NaBiS2 in R-3m, rhombohedral by PBE0 → calculated bandgap 2.80 eV; vs measured: NaBiS2 (alloy, Fm-3m): band gap = 1.4 eV (nanostructure, optical absorption)
In2GaAs3 in I-4m2, tetragonal by hybrid DFT (HSE06) → calculated bandgap 0.63 eV
ordered In0.5Ga0.5S, two-dimensional (2D) nanosheet by DFT-PBEsol → calculated bandgap 2.05 eV
PbZn4Se5 in I4/mmm, tetragonal, P = 2 GPa by DFT-PBEsol → calculated bandgap 0.00 eV
CaAg2GeO4 in I-42m, tetragonal by PBE0@PBE → calculated bandgap 2.70 eV
ordered Sn0.25Si0.75 in R3m, rhombohedral, +1.5% (0001) biaxial strain by hybrid DFT (HSE06) → calculated bandgap 0.48 eV
InAlO3 in R3c, rhombohedral by DFT-PBEsol → calculated bandgap 2.45 eV
ordered InSe0.5S0.5 in R3m, rhombohedral, -0.75% (0001) biaxial strain by PBE+D3(BJ) → calculated bandgap 0.62 eV
GaNi2Cu in Fm-3m, cubic, using the TiNi2Cu cell parameters by DFT (LDA) → calculated bandgap 0.00 eV
SnGeSi4 in P-1, triclinic, -1% [010] uniaxial strain by DFT (r2SCAN) → calculated bandgap 0.60 eV
Ge4WPbO8 in P2/m by LAK → calculated bandgap 0.00 eV
CoNi2Si6 in Immm, orthorhombic, P = 2.5 GPa by DFT-PBEsol → calculated bandgap 0.00 eV
RuNiAl2 in Cmmm, orthorhombic, +2% [100] uniaxial strain by DFT-PBEsol → calculated bandgap 0.00 eV
ordered Hf0.75Zr0.25O2 in P-4m2, tetragonal, +2% (100) biaxial strain by WC → calculated bandgap 4.19 eV
La4Ni3O8 in I4/mmm, tetragonal, +1% (001) biaxial strain by DFT-PBE → calculated bandgap 0.00 eV
AgPd6AuSn4 in C2/m, monoclinic, -1% (001) biaxial strain by DFT-PBE → calculated bandgap 0.00 eV
Y2AlGaO6 in R3 by PBE0 → calculated bandgap 6.04 eV
SnSe, two-dimensional (2D) nanosheet by DFT-PBE → calculated bandgap 1.01 eV
Bi2Se3, two-dimensional (2D) nanosheet by GLLB-SC → calculated bandgap 1.83 eV
ZrSiC2 in P3m1, trigonal by hybrid DFT (HSE06) → calculated bandgap 1.50 eV
HfSSe in P-3m1, trigonal by GW (G0W0@PBE) → calculated bandgap 1.28 eV
CoAuSn8 in C222, -2% uniaxial strain along [100] by LDA (VWN) → calculated bandgap 0.00 eV
In5GaSb6 in C2/m, monoclinic by DFT-PBEsol → calculated bandgap 0.00 eV
ordered Hg0.5Zn0.5S in P6_3mc, hexagonal, +2.25% shear deformation between [1-100] and [0001] by HSE06@PBE → calculated bandgap 1.40 eV